First-principles data

Within optB86b-vdW, LuLaZnSiO6 in No. 146 is found to have a calculated direct band gap of 4.599 eV.
Within HSE06 hybrid DFT, PtNiF6 in No. 148 ((10-10) in-plane biaxial strain of -0.75%) is found to have an atomic volume of 12 Å^3/atom. Measurements on unstrained PtNiF6 (R-3) find a volume of 12.00 Å³/atom (diffraction).